With mBJ, we obtain for rhombohedral MgPbHfTiO6 (space group R3m, #160) a calculated band gap of 3.67 eV.

Calculations on a sheet of FeSe (space group P4/nmm) (3 layers) with rev-vdW-DF2 (remark: doubtful) yield a work function of 4.58 eV. As measured, FeSe (P4/nmm) has a work function of 5.05 eV (on the (001) face, by laser photoemission, on a cleaved crystal).

With r2SCAN, we obtain for CdGeO3 ilmenite (space group R-3) a lattice constant a of 5.125 Å and a lattice constant c of 15.06 Å. Experiment gives CdGeO3 (R-3) a = 5.099, c = 14.932 Å (structure refinement).

Calculations on La3NbO7 (space group Cmcm) with r2SCAN yield an energy of formation of -3.65 eV/atom.

Calculations on rhombohedral MgO2(11-20) (space group R-3m, #166) (4.8 Å film) with PBEsol yield a mean distance to the nearest neighbour of 1.652 Å, a distance between the film's outermost nuclei of 3.076 Å and a shortest distance between two atoms of 1.475 Å.

With PBEsol, we obtain for orthorhombic SrH2(001) (14.4 Å film) an electron affinity of 1.32 eV.

With PET-OMat-S+D3(BJ) (machine-learned potential), we obtain for triclinic RbAgIn2Br8 (space group P-1, #2) (remark: doubtful: the cell and its end members may not have kept one structure) an energy of mixing from RbInBr4 and AgInBr4 in the P21/c structure of 5.545 meV/atom.

Calculations on the (100) surface of Co3Cu (space group I4/mmm) (3.5 Å film) with revPBE yield a net moment of 1.35 μB/atom.

Calculations on a neutral Al vacancy defect (v_Al) in cubic Ru3Al (space group Fm-3m, #225) (32-atom cell) with r2SCAN yield a density of states within about 0.4 eV of the Fermi level of 1.086 states/eV per atom.

With LDA, we obtain for WB (space group C2/c) a lattice constant a of 4.385 Å, a lattice constant b of 4.385 Å and a lattice constant c of 8.670 Å.

With r2SCAN, we obtain for a neutral Mn vacancy in AuMn (space group Pm-3m) (32-atom cell) a density of states within about 0.4 eV of the Fermi level of 0.430 states/eV per atom, a spin polarisation near the Fermi level of -1.34 %, a net spin moment of the cell of 4.251 μB and a largest spin moment on one atom of 4.196 μB.

Calculations on rhombohedral TiMoNH(11-20) (space group R3m, #160) (5.9 Å film) with LDA yield a density of states within about 0.2 eV of the Fermi level of 0.720 states/eV per atom.